At the LDA (VWN) level, α-GeTe (external pressure of 1 GPa) shows a calculated direct band gap of 0.675 eV.
At the PET-OMAD-S (machine-learned potential) level, Ba3Mg2Bi3 (space group P-4m2) shows a softest optical mode frequency at q = 0 (negative if unstable) of -36.81 cm^-1.
At the SevenNet-l3i5 (machine-learned potential) level, ordered InSb0.25P0.75 (space group P-43m) shows a softest optical mode frequency at q = 0 (negative if unstable) of 62.28 cm^-1.
According to MACE-MPA-0 (machine-learned potential), ordered Hf0.25Zr0.75O2 (space group C2/c) has an enthalpy of formation of -3.54 eV atom⁻¹.
According to r²SCAN, CoIr3Ni2Si3 (space group P3m1) has an enthalpy of formation of -0.23 eV atom⁻¹.
At the r²SCAN level, cubic SrVO3 shows a total magnetic moment per atom of 0.20 Bohr magnetons per atom.
According to PBE, CaSc2HfO6 (space group P4/mmm) has a volume of 12.6 Å^3/atom.
According to LDA (VWN), face-centered cubic Pd (external pressure of 7.5 GPa) has a density of electronic states g(E) within roughly 0.2 eV on either side of the Fermi level of 2.041 states/eV per atom, an avg. Fermi velocity vF of 3.144 10⁵ m/s, an unscreened plasma energy averaged over polarisation directions of 7.772 eV and a (ρλ)_avg over directions of 3.902 10⁻¹⁶ Ω m². Experiment gives Pd (Fm-3m) at ambient pressure a plasma energy of 5.67 eV (from infrared Drude fit, optical).
At the PBE level, CuAu-type CuInSe2 ([001] axis strained uniaxially by +1%) shows an a of 4.159 angstrom, a cell parameter along the c axis of 5.892 angstrom, a calculated density of 5.478 g/cc, an average nearest-neighbor distance ⟨dNN⟩ of 2.501 angstrom, a smallest first-neighbour distance of copper of 2.448 angstrom and a maximum first-shell bond length around copper of 2.448 angstrom. Measurements on unstrained CuInSe2 (chalcopyrite, I-42d) find a density of 5.77 g/cm³.
At the MS2 level, a nanosheet of ZrTe2 (uniaxial Δa/a0 = +1% at fixed transverse dimensions, with a the shortest lattice vector) shows a work function of 5.01 eV.
At the rev-vdW-DF2 level, Zr3GeO8 (space group I-42m) shows a calculated energy band gap of 4.04 eV.
According to PBE, PbSb2O6-type SrSb2O6 (+3% equibiaxial strain in (0001), other strain components zero) (remark: without LO-TO splitting) has a highest phonon wavenumber at q = 0 (without LO–TO splitting) of 599 cm^-1.
At the GFN1-xTB (tight binding) level, In4NPAs2 (space group Pm) (-2.4% uniaxial strain along [010]) shows a volume of 24.1 Å^3/atom.
According to GLLB-SC, MgCd2ZnSe4 (space group I-4) has a reciprocal of the direction-averaged inverse hole effective mass of 0.354 m₀.
At the PBE+D3(BJ) level, InGa7Se4S4 (space group Cm) ([010] axis strained uniaxially by -2%) (remark: doubtful) shows an a of 32.48 angstrom.
At the SevenNet-l3i5 (machine-learned potential) level, pyrite-type HInO2 (Pa-3 symmetry before optimization) shows an enthalpy of formation of -1.34 eV atom⁻¹.
According to PBE, Ti2NbVSi4 (space group Pmmm) (+3% biaxial strain in the (001) plane, other dimensions held) has an average nearest-neighbor distance ⟨dNN⟩ of 2.593 angstrom, a smallest first-neighbour distance of silicon of 2.557 angstrom and a maximum first-shell bond length around silicon of 2.995 angstrom.
At the HSE06@PBE level, InGaN2 (space group P-4m2) shows a calculated direct band gap of 1.344 eV. Experiment gives In0.5Ga0.5N (alloy, wurtzite, P63mc) a band gap of 1.75 eV (film, 295 K, optical absorption).
At the PBEsol level, cubic KNbO3 shows a calculated energy band gap of 1.53 eV.
At the PET-OMat-S (machine-learned potential) level, WN (space group P63/mmc) shows an elastic stiffness c44 of 158.2 GPa, a Poisson's ratio from the Hill-averaged bulk and shear moduli of 0.348, an isotropic aggregate VP of 5.888 km s⁻¹, a polycrystalline transverse sound velocity of 2.841 km s⁻¹ and a Debye temperature from elastic constants of 437.4 K.
At the PBE level, FeCoB2 (space group P21/m) (+3% uniaxial strain along [001]) shows a density of electronic states g(E) within roughly 0.2 eV on either side of the Fermi level of 0.641 states/eV per atom, a spin polarisation of the electronic states near the Fermi level of -65.09 % and a largest local spin magnetic moment μ_spin of 1.116 Bohr magnetons.
According to PBE, CdRuP2 (space group R3m) has a calculated energy band gap of 0.00 eV.
At the PBE level, Zr3MnFe8 (space group R3m) shows a volume of 13.9 Å^3/atom.
At the revTPSS level, antiperovskite Sc3BIn (space group Pm-3m) shows a volume of 20.3 Å^3/atom. In experiments on Sc3BIn (Pm-3m), the volume is 18.96 Å³/atom (diffraction).
According to PBEsol, AgMgBO3 (space group P63/mmc) has a compression modulus of 127 GPa.
At the PBEsol level, CaTiO3 (space group R3m) shows a calculated density of 3.928 g/cc, an average nearest-neighbor distance ⟨dNN⟩ of 1.972 angstrom, an a of 5.428 angstrom, a cell parameter along the c axis of 6.758 angstrom and a mean Ca-site bond distance (CN = 12) of 2.744 angstrom. Experiment gives CaTiO3 (Pnma) a density of 4.1 g/cm³ (293 K).
At the PBEsol level, HfPdNi2Ge2 (space group P4mm) (+1.2% shear strain between [100] and [001]) shows an average nearest-neighbor distance ⟨dNN⟩ of 2.447 angstrom, a smallest first-neighbour distance of palladium of 2.539 angstrom and a maximum first-shell bond length around palladium of 2.884 angstrom.
According to PBE+U, Na7VO6 (space group R3) has a total magnetic moment per atom of 0.00 Bohr magnetons per atom.
At the PBE+D3(BJ) level, ordered InSe0.875S0.125 (space group P3m1) ([11-20]–[0001] shear strain: +1.5%) shows an effective mass of electrons of 0.07 m₀.
According to PBE+D3(BJ), Ga4TeSeS2 (space group P3m1) (remark: without LO-TO splitting) has a highest phonon wavenumber at q = 0 (without LO–TO splitting) of 328 cm^-1.
According to r²SCAN, Ta2Nb4AsP5 (space group Cm) ([010] axis strained uniaxially by -1%) has a maximum first-shell bond length around tantalum of 2.605 angstrom and a mean ε_trans of 0.331 %.
According to vdW-DF, MoWS2Se2 (space group P-6m2) has a calculated energy band gap of 0.59 eV. Measurements on MoWS2Se2 (alloy, P63/mmc) find an optical gap of 1.74 eV (nanostructure, UV-Vis absorbance).